LDA run on CdGeO2Br2 (space group Pmm2), at 3 GPa finished: average volume per atom = 17 Å^3/atom
PBEsol+D3(BJ) run on Zn2HgS2Se (space group Cm, monoclinic) finished: CBM effective mass = 0.10 m0
r2SCAN run on PbGe (space group F-43m, cubic) finished: electronic DOS in a window of about ±0.2 eV centered on the Fermi energy = 0.139 states/eV per atom
PET-OMAD-S+D3(BJ) (machine-learned potential) run on GaAl6N7 (space group R3m, rhombohedral), (0001)-plane biaxial strain: -3% finished: average volume per atom = 10 Å^3/atom
PBE run on CdMnSe2 (space group R3m, rhombohedral) (remark: not the ground state; doubtful: the gap is so narrow that the bands may be crossed or inverted) finished: calculated band-gap energy = 0.1 eV
PBE run on InGa3O6 (space group R3), +0.75% uniaxial strain along [0001] finished: calculated minimum direct energy gap = 2.258 eV; vs experiment: In0.5Ga1.5O3 (alloy, monoclinic beta-Ga2O3 type (dominant), C2/m): band gap = 4.55 eV (film)
PBE+D3(BJ) run on W3MoS2Se6 (space group P3m1), +0.8% biaxial strain in the (0001) plane finished: a = 3.273 Å, unit cell dimension c = 25.14 Å, crystallographic density Dx = 8.438 g cm⁻³, nearest-neighbor distance averaged over all atoms = 2.498 Å, shortest bond length from Mo to its first coordination sphere = 2.420 Å, maximum distance from Mo to its first-shell neighbors = 2.534 Å
PBEsol run on GeSiO4 (space group C2221, orthorhombic), uniaxial [001] strain of +2% (remark: without LO-TO splitting) finished: highest Γ-point phonon frequency = 1100 cm-1